Compound & Symmetry & Case & Functional & Remark & Result & observed \\
\hline
tetragonal ordered Ba$_{0.5}$Sr$_{0.25}$Ca$_{0.25}$TiO$_3$ & I4/mmm, tetragonal & - & vdW-DF-cx & doubtful: it includes the strain energy of another functional's geometry & formation energy referenced to the P4/mmm phases of BaSrTi$_2$O$_6$ and BaCaTi$_2$O$_6$ 0.414 meV atom⁻¹ & - \\
zinc-blende InAs & F-43m & - & RPBE & - & atomic volume 31.2 Å³/atom & volume = 27.79 Å³/atom (diffraction) \\
cubic ZrOSe(001) & P2$_1$3, cubic & 11.6 Å thick & DFT (LDA) & - & electron affinity χ 3.37 eV & - \\
rhombohedral ordered In$_{0.5}$Ga$_{0.5}$As$_{0.5}$Sb$_{0.5}$ & R3m, rhombohedral & - & DFT-PBE & - & atomic volume 30.3 Å³/atom & - \\